First-principles data

G₀W₀@r²SCAN predicts that K9SrMo5TcO24 [P1] (start: r²SCAN) has a minimum direct G0W0 band gap (r2SCAN starting point) of 6.11 eV and an energy difference between the lowest direct and fundamental quasiparticle gaps (G₀W₀, r²SCAN starting point) of 0.01 eV. G₀W₀@r²SCAN predicts that Tm3ScS6 [F222] (remark: 4f levels left out) has a minimum direct G0W0 band gap (r2SCAN starting point) of 3.19 eV and an energy difference between the lowest direct and fundamental quasiparticle gaps (G₀W₀, r²SCAN starting point) of 0.06 eV. G₀W₀@r²SCAN predicts that Ta4Pt5Ge5 [I-4] (start: r²SCAN) has a minimum direct G0W0 band gap (r2SCAN starting point) of 1.73 eV and an energy difference between the lowest direct and fundamental quasiparticle gaps (G₀W₀, r²SCAN starting point) of 0.32 eV. G₀W₀@r²SCAN gives gamma-LiBO2 a minimum direct G0W0 band gap (r2SCAN starting point) of 10.92 eV and an energy difference between the lowest direct and fundamental quasiparticle gaps (G₀W₀, r²SCAN starting point) of 0.09 eV. When LiBO2 (P21/c) is measured, the optical gap is 7.56 eV (vacuum-UV transmission cutoff). G₀W₀@r²SCAN predicts that LiLu(NO3)4 [P1] has a minimum direct G0W0 band gap (r2SCAN starting point) of 8.85 eV and an energy difference between the lowest direct and fundamental quasiparticle gaps (G₀W₀, r²SCAN starting point) of 0.00 eV. G₀W₀@r²SCAN gives Cd4Sb2O9 [P-3c1] (start: r²SCAN) a minimum direct G0W0 band gap (r2SCAN starting point) of 2.68 eV and an energy difference between the lowest direct and fundamental quasiparticle gaps (G₀W₀, r²SCAN starting point) of 0.19 eV. G₀W₀@r²SCAN gives Rb2K2TiSiF12 [R-3m] a minimum direct G0W0 band gap (r2SCAN starting point) of 9.99 eV and an energy difference between the lowest direct and fundamental quasiparticle gaps (G₀W₀, r²SCAN starting point) of 0.00 eV. G₀W₀@r²SCAN gives K6OSe2 [Cmce] (start: r²SCAN) a minimum direct G0W0 band gap (r2SCAN starting point) of 2.85 eV and an energy difference between the lowest direct and fundamental quasiparticle gaps (G₀W₀, r²SCAN starting point) of 0.00 eV.